crystal & space group & system & functional & remark & result & experiment \\
\hline
Cs2VF2I4 & I4/mmm & - & PET-OMat-S (machine-learned potential) & without LO-TO splitting & highest zone-center phonon frequency 688 cm-1 & - \\
ordered NiSi1.5Ge0.5 & Pn-3m & - & MS-PBEl & doubtful: it includes the strain energy of another functional's geometry & formation energy -0.24 eV/atom & - \\
MnCo3Al2 & Cmmm & P = 8 GPa & DFT (PBEsol) & - & lattice constant a 3.920 Å; lattice constant b 11.77 Å; lattice constant c 2.800 Å; density 7.345 g/cm³; mean distance to the nearest neighbour 2.395 Å; mean distance from the Co site to its first shell of neighbours 2.535 Å & - \\
Ca3Sc3Si2TaO14 & P321 & - & HSE06 hybrid DFT & - & mean electron effective mass 4.59 m_e & - \\
CaCdGa3 & I-4m2 & - & OFR2 & - & formation energy -0.36 eV/atom & - \\
SnGe2C4Si & Ama2 & - & TM & doubtful: it includes the strain energy of another functional's geometry & energy relative to the I-4 order 28.24 meV/atom & - \\
CSe2 (carbon diselenide) & P42/mnm & P = 3 GPa & HSE06+D3 & - & theoretical band gap 2.20 eV & - \\
WCu3 & Fm-3m & biaxially strained by -2.4% in the (001) plane & r2SCAN meta-GGA & - & mean Fermi velocity 3.669 10⁵ m/s; energy relative to the unstrained cell 0.507 meV/atom; mean in-plane stress, positive in tension -0.082 GPa & - \\
Ti3IrCo2 & P-3m1 & +3% uniaxial strain along [1-100] & DFT (PBEsol) & - & volume 13.5 Å³/atom & - \\
C2H4N2Te2 & P21/c & in the unit cell of C2H4N2Se2 & DFT-LDA & doubtful & hole mass (harmonic mean over directions) 0.754 m_e & - \\
MnPdPtO6 & P-31m & - & revPBE0 & not the ground state; doubtful: it includes the strain energy of another functional's geometry & energy relative to the P312 order 5.632 meV/atom & - \\
NaCrHfTe4 & Cm & no spin & DFT (PBEsol) & - & volume 26.5 Å³/atom & - \\
Ti6Al2O & P-3m1 & - & HSE06 hybrid DFT & - & theoretical band gap 0.00 eV & - \\
Y3Au2Ag3 & P-62m & - & DFT-LDA & doubtful: it includes the strain energy of another functional's geometry & formation energy -0.57 eV/atom & - \\
Sr3MnN3 & P63/m & - & PBEsol+DMFT & - & theoretical band gap 0.00 eV & - \\
Hf3B2N & P-3m1 & -2.4% [0001] uniaxial strain & r2SCAN meta-GGA & - & lattice constant a 3.333 Å; lattice constant c 8.078 Å; density 12.20 g/cm³; mean distance to the nearest neighbour 2.337 Å; shortest distance from B to its first shell of neighbours 2.362 Å; longest distance from B to its first shell of neighbours 2.372 Å & - \\
In3Sc2P5 & R-3m & - & MACE-MPA-0 (machine-learned potential) & - & lowest optical phonon at the zone centre (negative if imaginary) 45.55 cm⁻¹ & - \\
Cd6S4SeTe & Cm & - & BEEF-vdW & - & mean electron effective mass 0.10 m_e & - \\
TaP (tantalum monophosphide) & Cmcm & biaxially strained by +2% in the (001) plane & DFT (PBEsol) & - & volume 15.4 Å³/atom & - \\
Mg2Cd2S3Se & R-3m & - & SevenNet-0 (machine-learned potential) & - & bulk modulus 69 GPa & - \\
brookite titanium(IV) oxide & - & - & vdW-DF-cx & - & theoretical smallest direct gap 2.239 eV & band gap 3.2 eV (brookite, approximate) \\
MnW5 & Cmmm & non-spin-polarized & r2SCAN meta-GGA & doubtful: it includes the strain energy of another functional's geometry & energy relative to the ferromagnetic start 354.1 meV per Mn atom & - \\
TiCrNi6 & Pmm2 & - & DFT (PBEsol) & - & formation energy -0.24 eV/atom & - \\
r-BN & R3m & - & r2SCAN+rVV10 & - & lattice constant a 2.500 Å; density 2.340 g/cm³; mean distance to the nearest neighbour 1.444 Å; shortest distance from B to its first shell of neighbours 1.444 Å; longest distance from B to its first shell of neighbours 1.444 Å & a = 2.504, c = 10.01 Å (rhombohedral, hexagonal axes), density 2.25 g/cm³ (rhombohedral) \\
MgCd5S6 & C222 & - & r2SCANh & - & theoretical smallest direct gap 2.521 eV & - \\
Mn3Se4 & Fd-3m & - & HSE06 hybrid DFT & not the ground state & density of states within about 0.4 eV of the Fermi level 0.340 states/eV per atom; spin polarisation near the Fermi level 100 %; largest spin moment on one atom 4.506 μB & - \\
Ni2RhAl4 & R-3m & on the lattice of Ir2RhAl4 & r2SCAN meta-GGA & - & mean distance to the nearest neighbour 2.524 Å; mean distance from the Ni site to its 11 nearest neighbours 2.661 Å & - \\
MgNi2Al & P4/mmm & - & DFT (PBEsol) & - & lowest optical phonon at the zone centre (negative if imaginary) 171.2 cm⁻¹ & - \\
ZrNbMn2 & I41/amd & FM state & BEEF-vdW & - & net magnetic moment 0.08 μB/atom & - \\
Mo3Se4 & R-3m & - & r2SCAN+rVV10 & not the ground state & volume 21.2 Å³/atom & Mo3Se4 (R-3): volume 21.06 Å³/atom (diffraction) \\
Ba3Pb2Ge2 & Immm & - & PET-OMat-S (machine-learned potential) & - & shear modulus (Hill average) 13.99 GPa; Young's modulus (Hill average) 36.00 GPa; Poisson's ratio (Hill average) 0.286; longitudinal speed of sound in a polycrystal 2.739 km/s; transverse speed of sound in a polycrystal 1.499 km/s; elastic Debye temperature 149.3 K & - \\
BiVO4 (bismuth vanadium tetraoxide) & Cmcm & - & r2SCAN meta-GGA & - & hole mass (harmonic mean over directions) 1.752 m_e; median energy of the optical transitions 6.306 eV & - \\